GeSc₂Se₂Te₂ (I-4m2, No. 119) (+0.8% biaxial strain in the (001) plane) was studied in DFT (PBEsol), where its length of lattice vector a equals 5.633 Å, its lattice parameter c equals 11.39 Å, its theoretical density equals 5.288 g cm⁻³, its avg. NN distance rNN equals 2.775 Å, its d_min(Ge–first shell) equals 2.819 Å and its distance from Ge to its farthest first-shell neighbor equals 2.885 Å.
LiSbS₂ (R-3m, No. 166) was studied in DFT (PBEsol), where its calculated VBM–CBM gap equals 0.87 eV.
NbTi₃O₈ (P2/m, No. 10) was studied in GFN1-xTB (tight binding), where its average DOS within approximately ±0.4 eV of the Fermi level equals 0.317 states/eV per atom.
zinc-blende CdTe (F-43m) was studied in PBEsol+D3(BJ) (remark: without LO-TO splitting), where its maximum zone-center phonon frequency (no LO-TO splitting) equals 157 cm^-1. Measurements on it find a highest zone-centre phonon of 141 cm⁻¹ (Raman scattering).
VSn₄S₉Se (P3m1, No. 156) was studied in r2SCAN meta-GGA, where its net spin moment equals 0.07 μB per atom.
Within r2SCAN meta-GGA, anatase titanium dioxide (I4₁/amd, No. 141) (-1.5% biaxial strain in the (100) plane) is found to have a me* of 0.61 m_e. Experiment gives unstrained TiO2 (anatase, I41/amd) an electron mass of 1 m_e (smallest effective mass, slightly oxygen-deficient).
Mg₄PCl₅ (P-62m, No. 189) was studied in DFT (PBE), where its lowest zone-center optical phonon frequency (negative if imaginary) equals 70.43 cm^-1, its mean clamped-ion dielectric constant equals 3.308, its static refractive index n(0) averaged over directions equals 1.819 and its optical birefringence (extraordinary minus ordinary) equals 0.086.
Within DFT (PBE), WGeSiO₆ (P2, No. 3) (+1% biaxial strain in the (001) plane) is found to have an average volume per atom of 16.7 Å³/atom.
Be₃MnAu₃Li (R3, No. 146) was studied in PET-OMat-S (machine-learned potential), where its elastic stiffness constant C11 equals 61.58 GPa, its elastic stiffness constant C12 equals 178.3 GPa, its elastic stiffness constant C13 equals 62.79 GPa, its elastic stiffness constant C33 equals 208.2 GPa, its elastic stiffness constant C44 equals 33.86 GPa and its max. Γ phonon freq. (computed cell) equals 479.4 cm^-1.
CaGdPtSi₃ (Fmmm, No. 69) was studied in PBE+U, where its length of lattice vector a equals 8.207 Å, its unit-cell parameter b equals 8.385 Å and its lattice parameter c equals 14.18 Å.
TaSbO₅ (Pm, No. 6) was studied in DFT (PBE), where its theoretical density equals 6.426 g cm⁻³, its avg. NN distance rNN equals 1.938 Å, its length of lattice vector a equals 3.895 Å, its unit-cell parameter b equals 3.863 Å, its lattice parameter c equals 6.819 Å and its lattice parameter β (conventional cell) equals 105.5 °.
ZrZn (Pm-3m) was studied in PET-OMat-S (machine-learned potential), where its bulk modulus B0 equals 104 GPa.
Within DFT-LDA, a 2D form of La₂GeBr₂ is found to have an E_vac − E_CBM of 4.50 eV.
Within DFT (PBEsol), HfSnSi₂O₈ (I-4m2, No. 119) (-0.5% uniaxial strain along [001]) is found to have a length of lattice vector a of 6.572 Å, a lattice parameter c of 5.995 Å, a theoretical density of 6.173 g cm⁻³, an avg. NN distance rNN of 1.720 Å, a d_min(Sn–first shell) of 2.110 Å and a distance from Sn to its farthest first-shell neighbor of 2.260 Å.
HgZnTe₂ (R3m, No. 160) was studied in PET-OMat-S (machine-learned potential), where its energy difference ΔE with respect to the Pm phase equals -166.2 meV/atom.
Re₄SSe₅Te₂ (Pm, No. 6) was studied in PBE+D3(BJ), where its ΔEf equals -0.15 eV per atom.
Ta₃Nb₂C₅ (C2/m, No. 12) (+2% biaxial strain in the (001) plane, other dimensions held) was studied in DFT (PBEsol), where its average DOS within approximately ±0.2 eV of the Fermi level equals 0.341 states/eV per atom, its E_strained − E_unstrained equals 21.35 meV/atom and its mean biaxial stress (tension positive) equals 14.98 GPa.
Within DFT (PBEsol), alpha-Zr (P63/mmc) is found to have an average DOS within approximately ±0.2 eV of the Fermi level of 1.040 states/eV per atom and a mean Fermi velocity ⟨vF⟩ of 3.239 10⁵ m/s.
Within PET-OMat-S (machine-learned potential), Sr₂ZnOsO₆ (P4/mmm, No. 123) (remark: without LO-TO splitting) is found to have a maximum zone-center phonon frequency (no LO-TO splitting) of 686 cm^-1.
ZrCo6Ge6 (P6/mmm) was studied in PET-MAD-S 1.6 (machine-learned potential), where its average volume per atom equals 12.9 Å³/atom. Experiment gives it a volume of 13.32 Å³/atom (diffraction).
Within GFN1-xTB (tight binding), h-boron nitride (P6₃/mmc, No. 194) (+1.6% uniaxial strain along [1-100]) is found to have a me* of 0.72 m_e.
Within r2SCAN+D3(BJ), a 2D form of GeP (germanium phosphide) is found to have a calculated direct band gap of 2.094 eV.
HfTiSn2S8 (C2/m) was studied in DFT (PBE) (remark: doubtful: the gap is so narrow that the bands may be crossed or inverted), where its calculated direct band gap equals 0.112 eV.
Hf₂Ti₂AlN₃ (P-3m1, No. 164) (+1.5% biaxial strain in the (0001) plane) was studied in PW91, where its calculated VBM–CBM gap equals 0.00 eV.